Computed values

Task: estimate the DFT (PBE) result for NiAg in P4/mmm.
Answer: density 9.701 g/cm³, mean distance to the nearest neighbour 2.711 Å, lattice constant a 2.744 Å, lattice constant c 3.787 Å and mean distance from the Ag site to its 12 nearest neighbours 2.722 Å

Q: What does DFT (PBEsol) give for B2 RuAl in Pm-3m (+2% biaxial strain in the (001) plane)?
A: The lowest optical phonon at the zone centre (negative if imaginary) is 303.9 cm⁻¹.

Task: estimate the PET-MAD-S 1.6 (machine-learned potential) result for CdHg3Zn2S6 in P3m1.
Answer: elastic constant C44 16.16 GPa, Poisson's ratio (Hill average) 0.365, longitudinal speed of sound in a polycrystal 3.741 km/s, transverse speed of sound in a polycrystal 1.722 km/s and elastic Debye temperature 201.1 K

Task: estimate the DFT (PBEsol) result for Cs2AgInCl6 (cesium silver indium chloride) in Fm-3m (on the lattice of Cs2AgInBr6).
Answer: mean electron mass 0.27 electron masses

Task: estimate the SevenNet-0 (machine-learned potential) result for KLiTa2O6 in Pmm2.
Answer: volume 12.9 Å³ per atom

Task: estimate the r2SCAN+SOC result for HfPd4AuZn2 in R-3m.
Answer: density of states within about 0.2 eV of the Fermi level 0.470 states/eV per atom

Task: estimate the DFT (PBE) result for ilmenite-type MnSnO3 in R-3 (-1.5% biaxial strain in the (0001) plane).
Answer: largest spin moment on one atom 4.425 μB, energy relative to the unstrained cell 5.398 meV/atom and mean in-plane stress, positive in tension -4.362 GPa

Task: estimate the DFT (PBEsol) result for ScNbO4 (scandium niobate) in P-4m2.
Answer: volume 10.4 Å³ per atom

Q: What does DFT (r2SCAN) give for Th2P2SeS in P21/m (at 4 GPa)?
A: The longest distance from P to its first shell of neighbours is 3.171 Å and the change in volume is -3.808 %.

Q: What does PBE+U give for AgFeHf2F11 in C2/m?
A: The energy of formation is -3.49 eV per atom.

Task: estimate the DFT-LDA result for ordered InSb0.5As0.5 in P4mm.
Answer: energy of formation 0.02 eV per atom

Q: What does PET-OMat-S (machine-learned potential) give for zinc-blende gallium(III) nitride (on the lattice of AlN) (remark: without LO-TO splitting)?
A: The top optical phonon is 593 cm⁻¹.
Measurements on unstrained GaN (F-43m) find a highest zone-centre phonon of 552 cm⁻¹.

Q: What does HSEsol give for MnZn in Pm-3m?
A: The net moment is 1.95 μB per atom.

Q: What does DFT (PBE) give for NbCu in R-3m?
A: The volume is 15.4 Å³ per atom.

Task: estimate the HSEsol result for In3ScAl2N6 in P31m (-0.8% uniaxial strain along [11-20]).
Answer: calculated band gap 2.20 eV

Q: What does DFT (PBEsol) give for LiPdGaCl6 in P-31c?
A: The energy of formation is -0.96 eV per atom.

Task: estimate the DFT (PBEsol) result for L12 FePt3 (remark: not the ground state).
Answer: net moment 1.07 μB per atom
Experiment gives Fe0.25Pt0.75 (alloy, Fm-3m) a saturation moment per atom of 0.94 μB (4.2 K, magnetization).

Task: estimate the PET-MAD-S 1.6 (machine-learned potential) result for gamma-CuTi-type TiAg (-0.75% uniaxial strain along [100]) (remark: without LO-TO splitting).
Answer: top optical phonon 307 cm⁻¹

Q: What does HSE06@PBE give for ordered ZnS0.5Se0.5 in P3m1?
A: The calculated smallest direct gap is 2.511 eV.

Q: What does DFT (PBEsol) give for Hf2TiC3 in P-3m1?
A: The density of states within about 0.2 eV of the Fermi level is 0.146 states/eV per atom, the Drude plasma energy (mean over directions) is 3.580 eV, the Drude plasma energy (in the basal plane) is 3.531 eV, the Drude plasma energy (along c) is 3.676 eV, the resistivity times mean free path, ρλ (mean over directions) is 25.12 10⁻¹⁶ Ω m² and the resistivity times mean free path, ρλ (in the basal plane) is 26.32 10⁻¹⁶ Ω m².

Task: estimate the DFT (PBE) result for KCuH2Te2 in Pm.
Answer: hole mass (harmonic mean over directions) 0.484 m_e

Q: What does DFT-LDA give for Fe2Pt3Pd3 in Cmmm (at 20 GPa)?
A: The net moment is 0.99 μB per atom.

Task: estimate the DFT-LDA result for AlBNAs in R3m (at 2 GPa).
Answer: volume 11.9 Å³ per atom

Task: estimate the GFN1-xTB (tight binding) result for CSi3 in P3m1 (remark: without LO-TO splitting).
Answer: top optical phonon 630 cm⁻¹

Task: estimate the DFT (PBE) result for rock-salt silicon carbide.
Answer: lattice constant a 4.057 Å, density 3.988 g/cm³ and mean distance to the nearest neighbour 2.029 Å
Measurements on SiC (phase not stated) find a density of 3.2 g/cm³ (fiber).

Q: What does SevenNet-l3i5 (machine-learned potential) give for Hg2Cd2S3Se in P3m1?
A: The energy of formation is -0.38 eV per atom.

Q: What does DFT (PBEsol) give for Zr2InC MAX phase in P63/mmc (-1% biaxial strain in the (0001) plane) (remark: doubtful: the average over energy may be far from the value at the Fermi level itself, and can even change the other way)?
A: The density of states within about 0.2 eV of the Fermi level is 0.284 states/eV per atom.

Q: What does AM05 give for CuO (copper(II) oxide) in P42/mmc?
A: The volume is 10.8 Å³ per atom.
As measured, CuO (C2/c) has a volume of 10.13 Å³/atom (diffraction).

Q: What does r2SCAN+SOC give for a two-dimensional (2D) nanosheet of CuC2N2Se2?
A: The work function is 5.31 eV.

Q: What does DFT (PBE) give for CoZnO2 in Cm (remark: doubtful)?
A: The density of states within about 0.4 eV of the Fermi level is 0.281 states/eV per atom.

Task: estimate the CHGNet 0.3.0 (machine-learned potential) result for Ti4PtNi3Si4 in Pm (+2.4% biaxial strain in the (001) plane).
Answer: energy relative to the unstrained cell 5.039 meV/atom and mean in-plane stress, positive in tension 2.267 GPa

Task: estimate the HSE06@PBE result for a two-dimensional (2D) nanosheet of SbAsN2 (+0.75% biaxial strain in its plane).
Answer: calculated band gap 2.70 eV